With PBEsol, we obtain for Ni2AgCuSn4 in P2/m an electronic density of states near the Fermi level (within about 0.2 eV) of 0.409 states/eV per atom.

Calculations on W in Im-3m (+1.5% biaxial strain in the (110) plane) with PBE yield an electronic density of states near the Fermi level (within about 0.2 eV) of 0.454 states/eV per atom, a mean Fermi speed of 7.834 10⁵ m/s, a strain-induced change in total energy of 10.27 meV/atom and a mean biaxial stress (tension positive) of 7.308 GPa.

With LDA, we obtain for orthorhombic GaTiSb in Fdd2 (+0.8% (010) biaxial strain) an electronic density of states near the Fermi level (within about 0.2 eV) of 0.371 states/eV per atom, a strain-induced change in total energy of 1.306 meV/atom and a mean biaxial stress (tension positive) of 1.565 GPa.

With PBE, we obtain for rhombohedral WVCN in R3m an electronic density of states near the Fermi level (within about 0.2 eV) of 0.452 states/eV per atom, a mean Fermi speed of 4.439 10⁵ m/s, a directionally averaged bare plasma frequency of 5.101 eV, a Drude plasma frequency for light polarized in the basal plane of 5.961 eV, a bare c-axis plasma frequency ω_p,c of 2.644 eV and a direction-averaged ρλ of 9.342 10⁻¹⁶ Ω m².

With optB88-vdW, we obtain for hexagonal ZrSeTe in P6₃mc (remark: doubtful) an electronic density of states near the Fermi level (within about 0.2 eV) of 0.147 states/eV per atom.

With PBE+D3(BJ), we obtain for hexagonal GaTe in P6₃/mmc (with the lattice vectors of GaSe) an electronic density of states near the Fermi level (within about 0.2 eV) of 0.045 states/eV per atom.

With r2SCAN, we obtain for PdCuIn in P3m1 (on the lattice of NiCuIn) an electronic density of states near the Fermi level (within about 0.2 eV) of 0.296 states/eV per atom.

Calculations on tetragonal CuCoTi₂ in P4mm with r2SCAN yield an electronic density of states near the Fermi level (within about 0.2 eV) of 0.830 states/eV per atom, a mean Fermi speed of 2.462 10⁵ m/s, a DOS spin polarization near E_F of -33.92 % and a max. atomic spin moment m_s of 1.304 Bohr magnetons.

Calculations on rhombohedral Au₃Be₄Mg in R3 with WC yield an electronic density of states near the Fermi level (within about 0.2 eV) of 0.192 states/eV per atom.

Calculations on Ca2Mg2HfScGe4 in Amm2 (+0.8% biaxial strain in the (001) plane) with PBEsol yield an electronic density of states near the Fermi level (within about 0.2 eV) of 0.364 states/eV per atom, a strain-induced change in total energy of 1.096 meV/atom and a mean biaxial stress (tension positive) of 1.222 GPa.

Experimentally, unstrained MnSi (cubic B20, P213) has an ordered moment of 0.4 μB (for Mn, helimagnetic ordered state). Calculations on B20 MnSi (biaxially strained by -2.25% in the (001) plane, cell otherwise fixed) with PBEsol yield an electronic density of states near the Fermi level (within about 0.2 eV) of 0.756 states/eV per atom, a DOS spin polarization near E_F of -19.52 %, a max. atomic spin moment m_s of 0.779 Bohr magnetons, a strain-induced change in total energy of 20.13 meV/atom and a mean biaxial stress (tension positive) of -13.54 GPa.

In experiments on FeAu (P4/mmm), the ordered moment is 2.5 μB (film, for Fe). With SCAN, we obtain for rhombohedral FeAu in R3̄m (with the lattice vectors of NiFe) an electronic density of states near the Fermi level (within about 0.2 eV) of 0.605 states/eV per atom, a mean Fermi speed of 5.586 10⁵ m/s, a DOS spin polarization near E_F of -63.90 % and a max. atomic spin moment m_s of 2.598 Bohr magnetons.

Calculations on orthorhombic PbH₄ in Cmcm (with the lattice vectors of SnH₄) with PBEsol yield an electronic density of states near the Fermi level (within about 0.2 eV) of 0.151 states/eV per atom.

With PBEsol, we obtain for CoNi3GeSi3 in Pm (+2% biaxial strain in the (010) plane) an electronic density of states near the Fermi level (within about 0.2 eV) of 0.301 states/eV per atom, a strain-induced change in total energy of 2.443 meV/atom and a mean biaxial stress (tension positive) of 1.547 GPa.

With PBEsol, we obtain for tetragonal AlTi in P4/nmm an electronic density of states near the Fermi level (within about 0.2 eV) of 0.940 states/eV per atom.

With LDA, we obtain for AgZrS2 in R3m an electronic density of states near the Fermi level (within about 0.2 eV) of 0.371 states/eV per atom and a mean Fermi speed of 4.955 10⁵ m/s.

Calculations on trigonal Mo₃NbC₂N₂ in P3m1 (uniaxial strain ε = -0.8% along [112̄0]) with LDA yield an electronic density of states near the Fermi level (within about 0.2 eV) of 0.325 states/eV per atom.

With r2SCAN, we obtain for Ge2InSbTe5 in P3m1 (-0.8% uniaxial strain along [1-100]) an electronic density of states near the Fermi level (within about 0.2 eV) of 0.274 states/eV per atom.

With r2SCAN, we obtain for cubic In₂O in Pn3̄m an electronic density of states near the Fermi level (within about 0.2 eV) of 0.411 states/eV per atom.

Calculations on tetragonal Ru₆NbAl in P4/mmm (+1.2% (001) biaxial strain) with LAK yield an electronic density of states near the Fermi level (within about 0.2 eV) of 1.259 states/eV per atom.

With PBEsol, we obtain for cubic Zr₄CN₃ in Pm3̄m an electronic density of states near the Fermi level (within about 0.2 eV) of 0.290 states/eV per atom, a polycrystalline shear modulus in the Voigt-Reuss-Hill approximation of 169.9 GPa, a Hill-averaged Young's modulus of 419.1 GPa, a c11 of 569.9 GPa, a c12 of 108.5 GPa and a c44 of 138.1 GPa.

With PBE, we obtain for trigonal Si₂CGe in P3m1 (+1.6% (112̄0) biaxial strain) an electronic density of states near the Fermi level (within about 0.2 eV) of 0.195 states/eV per atom.

With LDA, we obtain for trigonal AlBP₂ in P3m1 an electronic density of states near the Fermi level (within about 0.2 eV) of 0.290 states/eV per atom.

Calculations on trigonal HgMnSeTe in P3m1 with MS2 (remark: not the ground state) yield an electronic density of states near the Fermi level (within about 0.2 eV) of 0.062 states/eV per atom, a DOS spin polarization near E_F of 58.98 % and a max. atomic spin moment m_s of 4.370 Bohr magnetons.